r²SCAN gives TaOs (#123) a mean atomic volume of 16.0 Å³ per atom.

HSE gives LiCaH3 (#167) a calculated minimum direct band gap of 3.54 eV.

GGA-PBE gives KLiBeF4 (P63) a magnetization M of 0.00 μ_B/atom.

r2SCAN+rVV10 gives Ba3CuGe5 (P-62m) a mean atomic volume of 26.5 Å³ per atom.

GGA-PBE predicts that Cs2SrMgF6 (Fm-3m) has a density ρ of 4.47 g/cc, an E_hull (compound itself excluded from the hull) of 5 meV per atom and a cohesive energy of 4.47 eV per atom.

When CdSe (P63mc) is measured, the volume is 28.05 Å³/atom (diffraction). r2SCAN+rVV10 gives CdSe (Cmcm) a mean atomic volume of 24.7 Å³ per atom.

GGA-PBE predicts that ErNi2B2 (C2/c) has a density ρ of 8.31 g/cc, an E_hull (compound itself excluded from the hull) of 152 meV per atom and a DOS at EF of 0.42 per eV per atom.

r2SCAN+rVV10 predicts that Y(BH4)3 (yttrium tetrahydroborate) (#215) has a calculated E_gap of 4.51 eV.